Relaxed structures from a DFT study of W on In's site in InN (P63mc)

They can include metastable forms, forms that only their symmetry keeps from distorting, and reference structures, such as a clean host or a free molecule. Many lattices were held, and may come from another functional.

A supercell with the defect (35 In, 36 N and 1 W atoms, charge +3), relaxed in r2SCAN:
72
Lattice="10.6553 0 0 5.3277 9.2278 0 0 0 11.4581" pbc="T T T"
In 3.589 2.088 0.002
In 7.066 2.088 0.002
In 8.828 5.139 0.002
In 12.483 5.139 0.002
In 7.089 8.15 0.002
In 10.655 8.202 0.01
In 14.221 8.151 0.002
N 10.655 2.05 1.879
N 3.549 2.053 2.147
N 7.107 2.053 2.147
N 8.878 5.122 2.147
N 12.432 5.121 2.147
N 7.099 8.203 2.147
N 14.211 8.203 2.147
N 5.328 5.126 2.154
N 10.655 8.202 2.17
In 1.831 0.993 2.856
In 5.328 1.019 2.866
In 8.824 0.993 2.856
In 3.559 4.105 2.871
In 7.096 4.105 2.871
In 10.655 4.164 2.856
In 5.327 7.168 2.871
In 8.884 7.179 2.866
In 12.426 7.179 2.866
N 1.766 1.03 5.002
N 5.327 1.03 5.032
N 8.889 1.03 5.002
N 3.548 4.099 5.034
N 7.107 4.098 5.034
N 10.655 4.09 5.002
N 5.328 7.181 5.034
N 8.875 7.174 5.032
N 12.435 7.174 5.032
In 10.655 2.05 5.698
In 3.553 2.052 5.718
In 7.102 2.052 5.718
In 5.327 5.126 5.71
In 8.877 5.126 5.718
In 12.434 5.126 5.718
In 7.102 8.2 5.718
In 10.655 8.202 5.711
In 14.208 8.2 5.718
N 3.542 2.044 7.911
N 7.113 2.043 7.911
N 10.655 2.05 7.88
N 5.327 5.126 7.882
N 8.889 5.121 7.91
N 12.421 5.121 7.91
N 7.104 8.213 7.911
N 10.655 8.202 7.883
N 14.206 8.213 7.911
In 1.766 1.03 8.524
In 8.888 1.03 8.525
In 10.655 4.09 8.524
In 5.327 1.013 8.562
In 3.559 4.105 8.56
In 7.096 4.105 8.56
In 5.327 7.168 8.56
In 8.889 7.182 8.562
In 12.422 7.182 8.562
N 5.328 1.019 10.746
N 3.549 4.099 10.735
N 7.106 4.099 10.735
N 5.327 7.18 10.735
N 8.884 7.179 10.747
N 12.426 7.179 10.746
N 1.56 1.148 10.843
N 9.094 1.149 10.842
N 10.656 3.853 10.843
In 5.328 5.126 11.445
W 10.655 2.05 11.451

A supercell with the defect (95 In, 96 N and 1 W atoms, charge +3), relaxed in r2SCAN:
192
Lattice="14.2071 0 0 7.1036 12.3037 0 0 0 17.1871" pbc="T T T"
In 3.592 2.089 0.003
In 10.617 2.089 0.003
In 12.379 5.144 0.003
In 16.037 5.143 0.003
In 8.869 11.225 0.003
In 19.548 11.226 0.002
N 14.207 2.05 1.88
N 3.543 2.052 2.149
N 7.103 2.052 2.147
N 10.663 2.053 2.149
N 12.432 5.118 2.149
N 15.98 5.117 2.149
N 10.653 8.201 2.147
N 17.76 8.201 2.147
N 8.873 11.284 2.148
N 19.541 11.284 2.149
N 5.324 5.124 2.15
N 8.88 5.125 2.15
N 7.103 8.204 2.15
N 14.206 8.201 2.159
N 12.43 11.278 2.159
N 15.984 11.279 2.159
In 1.828 0.994 2.865
In 5.34 1.019 2.859
In 8.866 1.02 2.86
In 12.376 0.994 2.867
In 3.563 4.108 2.87
In 7.102 4.103 2.856
In 10.642 4.109 2.87
In 14.206 4.163 2.866
In 5.328 7.175 2.856
In 8.877 7.176 2.856
In 12.428 7.191 2.86
In 15.984 7.19 2.86
In 7.103 10.238 2.87
In 10.666 10.244 2.86
In 17.747 10.244 2.859
In 14.207 10.253 2.863
N 1.76 1.036 5.003
N 5.324 1.028 5.022
N 8.885 1.028 5.022
N 12.448 1.036 5.004
N 3.55 4.101 5.026
N 7.104 4.102 5.023
N 10.658 4.102 5.026
N 14.207 4.083 5.004
N 5.328 7.178 5.022
N 8.881 7.179 5.023
N 12.433 7.174 5.023
N 15.983 7.173 5.022
N 7.105 10.256 5.026
N 10.652 10.257 5.022
N 14.208 10.254 5.029
N 17.764 10.257 5.022
In 3.555 2.055 5.726
In 7.104 2.053 5.723
In 10.653 2.055 5.726
In 5.331 5.129 5.724
In 8.877 5.13 5.724
In 12.428 5.129 5.726
In 15.987 5.129 5.726
In 7.104 8.2 5.724
In 10.655 8.203 5.723
In 14.208 8.204 5.724
In 17.761 8.203 5.723
In 8.879 11.275 5.726
In 12.432 11.28 5.724
In 15.984 11.28 5.724
In 19.537 11.275 5.726
In 14.208 2.052 5.751
N 3.547 2.048 7.892
N 7.103 2.048 7.892
N 10.659 2.049 7.893
N 14.206 2.05 7.911
N 5.324 5.124 7.894
N 8.881 5.124 7.894
N 12.433 5.123 7.893
N 15.979 5.123 7.892
N 7.103 8.205 7.893
N 10.656 8.202 7.892
N 14.206 8.199 7.893
N 17.757 8.202 7.892
N 8.878 11.282 7.892
N 12.428 11.279 7.893
N 15.985 11.279 7.893
N 19.535 11.282 7.892
In 1.781 1.021 8.594
In 5.328 1.024 8.583
In 8.878 1.024 8.583
In 12.425 1.021 8.594
In 3.551 4.1 8.585
In 7.103 4.1 8.58
In 10.655 4.101 8.586
In 14.206 4.107 8.594
In 5.326 7.177 8.58
In 8.879 7.177 8.58
In 12.43 7.178 8.583
In 15.982 7.177 8.583
In 7.103 10.253 8.586
In 10.655 10.252 8.583
In 14.207 10.253 8.576
In 17.757 10.252 8.583
N 1.781 1.023 10.773
N 5.327 1.027 10.761
N 8.882 1.028 10.761
N 12.428 1.023 10.773
N 3.55 4.1 10.767
N 7.104 4.1 10.754
N 10.659 4.101 10.767
N 14.208 4.107 10.774
N 5.327 7.179 10.754
N 8.882 7.179 10.754
N 12.432 7.176 10.761
N 15.984 7.176 10.761
N 7.105 10.257 10.767
N 10.654 10.254 10.761
N 14.208 10.254 10.751
N 17.762 10.254 10.761
In 3.559 2.052 11.444
In 7.104 2.053 11.438
In 10.65 2.052 11.444
In 14.208 2.051 11.412
In 5.333 5.13 11.433
In 8.876 5.13 11.433
In 12.428 5.132 11.445
In 15.988 5.132 11.444
In 7.104 8.198 11.433
In 10.655 8.202 11.439
In 14.208 8.207 11.435
In 17.761 8.202 11.438
In 8.883 11.273 11.444
In 12.435 11.277 11.435
In 15.981 11.278 11.435
In 19.533 11.273 11.444
N 3.544 2.046 13.646
N 7.103 2.049 13.62
N 10.662 2.047 13.647
N 14.206 2.049 13.614
N 5.328 5.126 13.612
N 8.877 5.126 13.612
N 12.437 5.12 13.647
N 15.976 5.12 13.646
N 7.103 8.199 13.612
N 10.655 8.201 13.621
N 14.206 8.203 13.614
N 17.757 8.201 13.62
N 8.878 11.285 13.647
N 12.432 11.276 13.614
N 15.982 11.277 13.614
N 19.536 11.285 13.646
In 1.768 1.029 14.242
In 12.437 1.028 14.243
In 14.207 4.091 14.242
In 5.334 1.016 14.295
In 8.872 1.016 14.295
In 3.565 4.108 14.292
In 7.103 4.101 14.295
In 10.641 4.108 14.293
In 5.327 7.176 14.295
In 8.878 7.176 14.295
In 12.434 7.187 14.295
In 15.978 7.187 14.295
In 7.103 10.236 14.293
In 10.666 10.25 14.295
In 17.747 10.25 14.295
In 14.207 10.252 14.297
N 5.305 1.021 16.476
N 8.904 1.022 16.476
N 3.548 4.099 16.469
N 7.104 4.096 16.472
N 10.661 4.1 16.47
N 5.324 7.18 16.472
N 8.885 7.18 16.472
N 12.448 7.16 16.476
N 15.968 7.159 16.476
N 7.105 10.258 16.47
N 10.648 10.276 16.476
N 14.209 10.254 16.475
N 17.768 10.276 16.476
N 1.559 1.157 16.569
N 12.647 1.151 16.57
N 14.211 3.847 16.569
In 7.104 2.051 17.166
W 14.207 2.051 17.179
In 5.343 5.135 17.17
In 8.866 5.135 17.17
In 7.104 8.187 17.17
In 10.656 8.203 17.167
In 14.208 8.211 17.181
In 17.76 8.203 17.166
In 12.439 11.275 17.181
In 15.978 11.276 17.182

A supercell with the defect (35 In, 36 N and 1 W atoms, charge +3), relaxed in HSE06 with r2SCAN's correction to the forces for the k-mesh:
72
Lattice="10.6243 0 0 5.3121 9.2009 0 0 0 11.4247" pbc="T T T"
In 3.584 2.089 0.005
In 7.047 2.089 0.005
In 8.802 5.128 0.005
In 12.454 5.128 0.005
In 7.07 8.128 0.005
In 14.185 8.128 0.005
In 10.628 8.182 0.01
N 10.621 2.042 1.873
N 3.536 2.045 2.142
N 7.082 2.045 2.142
N 5.309 5.108 2.148
N 8.848 5.104 2.142
N 12.394 5.104 2.142
N 7.075 8.176 2.143
N 14.167 8.175 2.142
N 10.621 8.175 2.163
In 1.827 0.985 2.848
In 8.79 0.984 2.847
In 10.621 4.155 2.847
In 5.309 1.013 2.859
In 3.546 4.091 2.864
In 7.071 4.091 2.864
In 5.308 7.144 2.865
In 8.855 7.156 2.86
In 12.386 7.156 2.859
N 1.766 1.03 4.986
N 5.315 1.029 5.017
N 8.866 1.03 4.986
N 3.542 4.09 5.02
N 7.09 4.09 5.02
N 10.628 4.082 4.985
N 5.316 7.163 5.02
N 8.854 7.157 5.018
N 12.402 7.157 5.017
In 10.628 2.048 5.675
In 3.548 2.051 5.701
In 7.084 2.05 5.7
In 5.316 5.115 5.697
In 8.854 5.115 5.7
In 12.402 5.116 5.7
In 7.085 8.179 5.701
In 10.628 8.182 5.698
In 14.171 8.179 5.7
N 3.529 2.036 7.888
N 7.089 2.035 7.888
N 10.621 2.042 7.852
N 5.309 5.109 7.862
N 8.86 5.104 7.888
N 12.382 5.104 7.888
N 7.081 8.187 7.888
N 10.621 8.175 7.864
N 14.162 8.187 7.888
In 1.757 1.026 8.492
In 5.308 1.009 8.539
In 8.86 1.026 8.491
In 3.544 4.09 8.536
In 7.072 4.09 8.535
In 10.62 4.075 8.491
In 5.309 7.146 8.536
In 8.859 7.158 8.539
In 12.382 7.159 8.539
N 5.316 1.021 10.718
N 3.543 4.091 10.706
N 7.089 4.09 10.706
N 5.316 7.162 10.706
N 8.86 7.161 10.719
N 12.395 7.161 10.719
N 1.558 1.149 10.811
N 9.073 1.151 10.811
N 10.629 3.843 10.812
W 10.628 2.048 11.418
In 5.316 5.115 11.412

A supercell with the defect (35 In, 36 N and 1 W atoms, charge +3), relaxed in PBEsol with r2SCAN's correction to the forces for the k-mesh:
72
Lattice="10.6145 0 0 5.3072 9.1924 0 0 0 11.4318" pbc="T T T"
In 3.579 2.083 0.003
In 7.044 2.084 0.004
In 8.8 5.125 0.004
In 12.438 5.124 0.004
In 7.067 8.124 0.003
In 14.17 8.125 0.003
In 10.619 8.175 0.012
N 10.61 2.04 1.881
N 3.531 2.042 2.142
N 7.076 2.043 2.143
N 5.303 5.103 2.149
N 8.84 5.1 2.143
N 12.38 5.099 2.143
N 7.068 8.169 2.142
N 14.153 8.169 2.143
N 10.611 8.168 2.164
In 1.817 0.988 2.852
In 5.303 1.013 2.861
In 8.789 0.988 2.853
In 3.541 4.086 2.865
In 7.065 4.087 2.866
In 10.609 4.142 2.853
In 5.303 7.138 2.865
In 8.846 7.15 2.862
In 12.375 7.149 2.861
N 1.763 1.03 4.991
N 5.311 1.029 5.019
N 8.859 1.03 4.992
N 3.538 4.086 5.021
N 7.084 4.086 5.021
N 10.618 4.077 4.992
N 5.312 7.157 5.02
N 8.846 7.15 5.02
N 12.392 7.15 5.019
In 3.543 2.048 5.706
In 7.079 2.048 5.707
In 10.618 2.046 5.691
In 5.311 5.11 5.698
In 8.847 5.11 5.707
In 12.389 5.111 5.706
In 7.079 8.172 5.706
In 10.618 8.175 5.699
In 14.158 8.172 5.706
N 3.526 2.033 7.89
N 7.081 2.033 7.891
N 10.611 2.039 7.865
N 5.304 5.103 7.862
N 8.851 5.099 7.891
N 12.371 5.099 7.89
N 7.074 8.177 7.89
N 10.611 8.167 7.863
N 14.149 8.177 7.89
In 1.758 1.022 8.509
In 5.304 1.007 8.545
In 8.849 1.022 8.509
In 3.541 4.086 8.541
In 7.065 4.086 8.542
In 10.611 4.073 8.509
In 5.304 7.138 8.542
In 8.851 7.152 8.544
In 12.371 7.152 8.545
N 5.312 1.018 10.72
N 3.539 4.087 10.708
N 7.083 4.087 10.709
N 5.312 7.156 10.708
N 8.856 7.157 10.719
N 12.382 7.156 10.72
N 1.566 1.143 10.814
N 9.054 1.144 10.814
N 10.621 3.85 10.814
W 10.618 2.046 11.423
In 5.311 5.111 11.421
